Calculated properties

According to DFT-r2SCAN, Cu2GeSe3 in Cc (no spin) has a ΔH_f of -0.3 eV per atom. When Cu2GeSe3 (Cc) is measured, the formation enthalpy is -170 kJ/mol (at 298 K, by electromotive force measurements).
According to DFT-r2SCAN, LiFeAlH6 in P6_322, no. 182 has a total magnetic moment per atom of 0.0 μB/atom.
At the a study of an altermagnet's splitting in HSE06 (with r2SCAN+U's k-mesh correction) level, SrV4O9 in P4/n, no. 85 (remark: from a coarse k-mesh) shows an average altermagnetic spin splitting (HSE06) of 0.035 eV.
According to r2SCAN+rVV10 with independent particles and G0W0's gap, Rb2Sn2O3 in I213 (gap: G0W0, wavelength: 450, thickness: 500) has a variation of the optical absorption onset with polarisation of 0.00 eV, an absorption coefficient at 450 nm of 0.00 per μm, a theoretical maximum solar cell efficiency for a film 500 nm thick of 6.0 %, an IPA optical dielectric constant of 3.97 and a ν_d of 10.6.
According to DFT-r2SCAN, SrPa2O6 in P63/mcm has a mean atomic volume of 18 Å³/atom.
According to HSEsol, KHgP in P-6m2, no. 187 has a crystal density of 5.49 g/cm3 and an energy above the convex hull of competing phases of 15 meV atom⁻¹.
According to DFT-PBE, Cs4FeO4 in P4_2/n, no. 86 has a ΔH_f of -1.3 eV per atom.
According to DFT-r2SCAN, Mg2PtSi in F-43m, no. 216 has a total magnetic moment per atom of 0.0 μB/atom.
At the r2SCAN+rVV10 level, RbLuHf2O6 in Pmc2_1, no. 26 shows a computed E_gap of 4.9 eV.
According to DFT-r2SCAN, Sc2CoC2 in Immm, no. 71 (NSP calculation) has a crystal density of 5.31 g/cm3, a cohesive energy (E_coh) of 5.85 eV per atom and a density of states at the Fermi energy of 0.71 per eV per atom.
At the DFT-r2SCAN level, Lu4Al2O in I4/mmm, no. 139 shows a crystal density of 8.28 g/cm3, an energy above the convex hull of competing phases of 119 meV atom⁻¹, a cohesive energy (E_coh) of 4.98 eV per atom and a density of states at the Fermi energy of 0.25 per eV per atom.
At the r2SCAN+rVV10 level, CsAgCl3 in I4/mmm, no. 139 shows a ΔH_f of -1.4 eV per atom.
According to DFT-r2SCAN, dilithium oxalate in P2_1/c, no. 14 has a crystal density of 2.20 g/cm3, an energy above the convex hull of competing phases of 59 meV atom⁻¹ and a cohesive energy (E_coh) of 5.43 eV per atom.
According to DFT-r2SCAN, Cu3TeS3Br in R3m, no. 160 has a ΔH_f of -0.2 eV per atom.
According to G0W0 from r2SCAN, before the exciton, MgGe(BO3)2 in P-31c has a computed G₀W₀ quasiparticle gap (excitonic effects neglected) of 7.16 eV.
At the r2SCAN+rVV10 level, TlAgTe in P2_1/m, no. 11 shows a crystal density of 8.82 g/cm3 and a cohesive energy (E_coh) of 2.91 eV per atom.
According to r2SCAN+U, CrSbO3 in R3m, no. 160 has a mean atomic volume of 13 Å³/atom.
According to a learned potential, which relaxed it where DFT didn't, GdPt6Si3 in P-6m2, no. 187 has a MLIP equilibrium volume V_0 of 15.70 Å³/atom, a MLIP formation energy of the MLIP-relaxed structure of -0.776 eV per atom and an energy above hull (E_hull) from relaxation with only a machine learning interatomic potential of 90 meV atom⁻¹.
According to r2SCAN+U+rVV10, ZnMoCl4 in C2/m, no. 12 has a maximum on-site magnetic moment of 2.79 μB and a saturation magnetic polarisation J_s of 0.30 T.
At the DFT-PBE level, CeTa2B6 in Immm, no. 71 shows a crystal density of 9.41 g/cm3, a cohesive energy (E_coh) of 7.05 eV per atom and a density of states at the Fermi energy of 0.64 per eV per atom.
According to r2SCAN+rVV10, TlNbSe3 in P6_3mc, no. 186 has a total magnetic moment per atom of 0.0 μB/atom.
At the r2SCAN+rVV10 level, SbAs3Se6 in Pm, no. 6 shows a total magnetic moment per atom of 0.0 μB/atom.
At the DFT-HSE06 level, Ba(BF4)2 in C2/m shows a computed E_gap of 10.6 eV.
According to r2SCAN+rVV10, Rb2Pt3S4 in Fmmm, no. 69 has a ΔH_f of -0.8 eV per atom.